DFT results

PBEsol run on Hf2VPt [P4/mmm], (110)-oriented surface, slab thickness = 9.2 Å finished: surface energy = 2.03 J/m²
HISS+SOC run on trirutile MgBi2O6, As incorporated on the Bi sublattice, with 25% arsenic (remark: doubtful) finished: calculated widest gap near the Fermi level = 2.384 eV; vs experiment: undoped MgBi2O6 (P42/mnm): band gap 1.8 eV (powder, optical band gap)
r2SCAN+SOC run on Ca2Rh4InSb3 [C222], Pb incorporated on the Sb sublattice (4-fold site), site fraction 1/9 (remark: doubtful: it includes the strain energy of another functional's geometry) finished: substitution energy = 0.95 eV
r2SCAN+rVV10 run on Co3RhPt2Al8 [Cm] finished: formation energy = -0.68 eV per atom
HSE06 run on NbV2 [P63/mmc], Hf incorporated on the vanadium sublattice (6-fold site), site fraction 1/24 finished: density of states within about 0.4 eV of the Fermi level = 0.772 states/eV per atom
HSEsol run on thortveitite-type In2Si2O7 finished: calculated widest gap near the Fermi level = 4.637 eV, calculated gap between filled and empty levels = 4.637 eV
HSE06 run on Cs6TeSO8F2 [F-43m] finished: calculated band gap = 4.16 eV
AM05 run on Ge7C [Pmm2] finished: formation energy = 0.28 eV per atom
vdW-DF-cx run on Au8Al3 [R-3c] finished: density of states within about 0.4 eV of the Fermi level = 0.197 states/eV per atom
PBEsol run on Cr2Rh5 [C2/c] finished: elastic Debye temperature = 498.7 K
RS-DDH run on ZnSeO3 [Pnma], P incorporated on the O sublattice (1-fold site), with 8.33% phosphorus finished: calculated widest gap near the Fermi level = 2.427 eV, calculated gap between filled and empty levels = 2.427 eV, net spin moment of the cell = 1 μB, largest spin moment on one atom = 0.362 μB
PET-OMat-S (machine-learned potential) run on Hf3Co6B3SiGe2 [Fmm2] finished: formation energy = -0.57 eV per atom